* NaV2O5 (space group Pmmn): r²SCAN, with PBEsol+U's ε∞ low-frequency dielectric constant 13.2; vs observed: static permittivity 10.2 (single crystal, along a, far-infrared interference fringes at 1.2 THz)
* AlB2-type terbium diboride: rVV10 a-axis length 3.308 Å, lattice constant c 3.936 Å; vs observed: a = 3.296, c = 3.889 Å (diffraction)
* alpha-BaZn₂As₂, with r2SCAN cell and atomic positions: G0W0 from r²SCAN calculated minimum vertical gap between the valence and conduction bands 0.95 eV
* FeB-type hafnium monosilicide: PBEsol a-axis length 6.831 Å, lattice parameter b 3.760 Å, lattice constant c 5.206 Å; vs observed: a = 6.889, b = 3.772, c = 5.223 Å (diffraction, on the paper's own axes)
* alpha-lithium oxide: revPBE+D3 E_form -2.02 eV/atom; vs observed: formation enthalpy -597.9 kJ/mol (cubic, 298.15 K)
* olivine lithium manganese phosphate: B3LYP calculated band gap 5.48 eV
* D022 titanium trialuminide (space group I4/mmm): MACE-MPA-0 (a learned potential that was trained on PBE), at its own relaxed structure and not DFT's E_form -0.41 eV/atom; vs observed: formation enthalpy -34 kcal/mol
* Lu₅In₃ (space group P6₃/mcm): PBE+D3 E_form -0.35 eV/atom